[DFT-PBE] H-phase Ti2AlC, under 12 GPa: cell parameter a = 2.994 Å, unit-cell parameter c = 13.38 Å, theoretical density = 4.309 g cm⁻³, avg. NN distance rNN = 2.254 Å, shortest Al nearest-neighbour distance = 2.797 Å, distance from aluminum to the furthest atom in its first coordination sphere = 2.994 Å; vs experiment: Ti2AlC (MAX phase, P63/mmc) at ambient pressure: a = 3.04, c = 13.6 Å; Ti2AlC (P63/mmc) at ambient pressure: density = 4.11 g/cm³
[DFT-r2SCAN] PtNiSi2 [P4mm, no. 99]: cell parameter a = 3.288 Å, unit-cell parameter c = 4.833 Å, theoretical density = 9.851 g cm⁻³, avg. NN distance rNN = 2.346 Å, shortest Ni nearest-neighbour distance = 2.295 Å, distance from nickel to the furthest atom in its first coordination sphere = 2.831 Å
[r²SCAN+rVV10] Ga3B3N5As [P3m1], at 2 GPa: cell parameter a = 2.796 Å, unit-cell parameter c = 17.53 Å, theoretical density = 5.409 g cm⁻³, avg. NN distance rNN = 1.715 Å, shortest As nearest-neighbour distance = 2.434 Å, distance from arsenic to the furthest atom in its first coordination sphere = 2.434 Å
[DFT-PBEsol] AlBN2 [P3m1], at 4 GPa: cell parameter a = 2.835 Å, unit-cell parameter c = 4.647 Å, theoretical density = 3.379 g cm⁻³, avg. NN distance rNN = 1.634 Å
[DFT-r2SCAN] LaYSc2O6 [R32, no. 155]: cell parameter a = 5.709 Å, unit-cell parameter c = 13.76 Å, theoretical density = 5.306 g cm⁻³, avg. NN distance rNN = 2.125 Å
[DFT-PBEsol] FeRu [P4/nmm, no. 129], (001) biaxial strain, ε = -1.5%: cell parameter a = 2.657 Å, unit-cell parameter c = 13.59 Å, theoretical density = 10.87 g cm⁻³, avg. NN distance rNN = 2.495 Å, shortest Fe nearest-neighbour distance = 2.395 Å, distance from iron to the furthest atom in its first coordination sphere = 3.197 Å
[DFT-r2SCAN] Au4N3Br2Cl [C2, no. 5], [100] axis strained uniaxially by +3%: cell parameter a = 11.80 Å, b = 5.100 Å, unit-cell parameter c = 8.352 Å, theoretical density = 8.497 g cm⁻³, distance from nitrogen to the furthest atom in its first coordination sphere = 2.076 Å, avg. transverse strain εT = -0.977 %
[DFT-PBE] Ba3Ti2SnO9 [Pmm2, no. 25], [100] axis strained uniaxially by +0.8%: cell parameter a = 4.109 Å, b = 12.13 Å, unit-cell parameter c = 4.188 Å, theoretical density = 6.126 g cm⁻³, avg. NN distance rNN = 2.137 Å, shortest Sn nearest-neighbour distance = 2.055 Å
[DFT-PBE] NaBiZrTiO6 [Cm, no. 8]: cell parameter a = 11.08 Å, b = 5.632 Å, unit-cell parameter c = 5.773 Å, theoretical density = 4.676 g cm⁻³, avg. NN distance rNN = 1.983 Å, conventional unit cell angle β = 112.9 degrees
[PBE+D3(BJ)] PdPbBi [I4mm], +0.5% biaxial strain in the (001) plane: cell parameter a = 3.380 Å, unit-cell parameter c = 12.66 Å, theoretical density = 12.00 g cm⁻³, avg. NN distance rNN = 2.951 Å, shortest Bi nearest-neighbour distance = 2.921 Å, distance from bismuth to the furthest atom in its first coordination sphere = 2.921 Å
[DFT-PBEsol] TaSbO5 [I4mm, no. 107], under 9 GPa: cell parameter a = 5.268 Å, unit-cell parameter c = 8.727 Å, theoretical density = 5.247 g cm⁻³, avg. NN distance rNN = 1.866 Å, shortest O nearest-neighbour distance = 1.809 Å, distance from oxygen to the furthest atom in its first coordination sphere = 1.897 Å
[DFT-r2SCAN] LaCuSTe [P2_1/c, no. 14], (010) biaxial strain, ε = +0.75%: cell parameter a = 6.559 Å, b = 7.747 Å, unit-cell parameter c = 7.567 Å, theoretical density = 6.276 g cm⁻³, avg. NN distance rNN = 2.537 Å, shortest La nearest-neighbour distance = 2.886 Å; vs experiment: LaCuSTe (P21/c): a = 6.495, b = 7.769, c = 7.466 Å (153 K, X-ray diffraction, on the paper's own axes)